DFT results

NiRu (P4/mmm), cell parameters taken from NiFe; PET-OMat-S (machine-learned potential); C44: 247.8 GPa; Poisson's ratio ν_H in the Hill approximation: 0.324; aggregate compressional wave velocity V_P: 7.237 km s⁻¹; aggregate shear-wave velocity V_S: 3.695 km s⁻¹; elastic Debye temperature θ_D: 551.0 K
Li4AuCuSb2 (R3m); optB88-vdW; C44: 20.84 GPa
ordered Hf0.5Zr0.5C (P4/mmm); MACE-MPA-0 (machine-learned potential); C44: 195.7 GPa; Poisson's ratio ν_H in the Hill approximation: 0.216; aggregate compressional wave velocity V_P: 7.563 km s⁻¹; aggregate shear-wave velocity V_S: 4.552 km s⁻¹; elastic Debye temperature θ_D: 639.1 K
B2 AuMg (Pm-3m); rVV10; C44: 45.07 GPa; Poisson's ratio ν_H in the Hill approximation: 0.339; aggregate compressional wave velocity V_P: 3.459 km s⁻¹; aggregate shear-wave velocity V_S: 1.709 km s⁻¹; elastic Debye temperature θ_D: 216.7 K
InGa4AlSb6 (P3m1); MACE-MPA-0 (machine-learned potential); C44: 21.24 GPa
ordered Mg0.25Cd0.5Zn0.25O (P3m1); SevenNet-l3i5 (machine-learned potential); C44: 21.31 GPa
YScGaN3 (P3m1); SevenNet-l3i5 (machine-learned potential); C44: 77.05 GPa
CrN (P-6m2); PET-MAD-S 1.6 (machine-learned potential); C44: 115.2 GPa; Poisson's ratio ν_H in the Hill approximation: 0.253; aggregate compressional wave velocity V_P: 8.412 km s⁻¹; aggregate shear-wave velocity V_S: 4.841 km s⁻¹; elastic Debye temperature θ_D: 797.1 K; vs experimental value: CrN (Fm-3m): Poisson's ratio = 0.22 (film)